crystal & symmetry & system & method & average volume per atom [Å³/atom] & experiment \\
\hline
tetragonal ScMn2Ga4 & I4/mmm, No. 139 & - & DFT (PBEsol) & 14.4 & - \\
tetragonal SmTi2FeN & P4/mmm, No. 123 & under an applied pressure of 3 GPa & DFT (PBEsol) & 15.1 & - \\
hexagonal TlCuSe & P63/mmc, No. 194 & - & DFT (PBEsol) & 22.7 & - \\
orthorhombic BaInCuTe2Se & Cmc21, No. 36 & - & r2SCAN meta-GGA & 29.2 & - \\
EuPt5 & P6/mmm & - & DFT (PBEsol) & 18.0 & - \\
hexagonal CdAg3 & P63/mmc, No. 194 & (0001)-plane biaxial strain: +0.75% & r2SCAN meta-GGA & 18.1 & - \\
trigonal Ti3Co2NiSi3 & P3m1, No. 156 & - & r2SCAN meta-GGA & 14.3 & - \\
tetragonal TiAu4 & I4/m, No. 87 & +1.5% axial strain in the [110] direction & SevenNet-0 (machine-learned potential) & 17.5 & - \\
cubic perovskite BaTiO3 & - & under an applied pressure of 8 GPa & r2SCAN meta-GGA & 12.3 & BaTiO3 (Pm-3m) at ambient pressure: volume = 12.89 Å³/atom (diffraction) \\
Cd2HgZn2Te5 & I-4m2 & - & DFT (PBEsol) & 31.7 & - \\
rhombohedral Sn2Hg2SeTe3 & R-3m, No. 166 & - & r2SCAN meta-GGA & 28.9 & - \\
D019 V3Sn & P63/mmc & - & PET-MAD-S 1.6 (machine-learned potential) & 15.4 & volume = 15.99 Å³/atom (diffraction) \\
triclinic C18H4F4N4Te4 & P-1, No. 2 & - & r2SCAN+D4 & 14.0 & - \\
Sc6Pd2Ga3Sn & I4mm & - & DFT (PBEsol) & 18.6 & - \\
orthorhombic InGa4P2As3 & Imm2, No. 44 & -3% axial strain in the [010] direction & PET-OMat-S (machine-learned potential) & 23.2 & - \\
Mg2SnS4 & I-42m & +3.6% biaxial strain in the (100) plane & r2SCAN meta-GGA & 25.9 & - \\
rhombohedral Al2NP & R3m, No. 160 & under an applied pressure of 4 GPa & PET-OMat-S (machine-learned potential) & 14.7 & - \\
tetragonal TiIr2Al5 & I4/mmm, No. 139 & - & r2SCAN meta-GGA & 14.9 & - \\
orthorhombic Hf4Zr2FeAs2 & Amm2, No. 38 & - & HSE06 hybrid DFT & 18.9 & - \\
triclinic Fe3Co6Ni2Pd4 & P1, No. 1 & - & EAM (force field) & 12.4 & - \\
tetragonal Ta3Si & I-4, No. 82 & - & r2SCAN+SOC & 16.8 & - \\
Ga5Al3As8 & Cm & at 2 GPa & GFN1-xTB (tight binding) & 22.4 & - \\
triclinic C8H6N2O2Se4 & P-1, No. 2 & - & HSE06+D3(BJ) & 13.0 & - \\
tetragonal MgPt6Ga & P4/mmm, No. 123 & - & MACE-MPA-0 (machine-learned potential) & 15.4 & - \\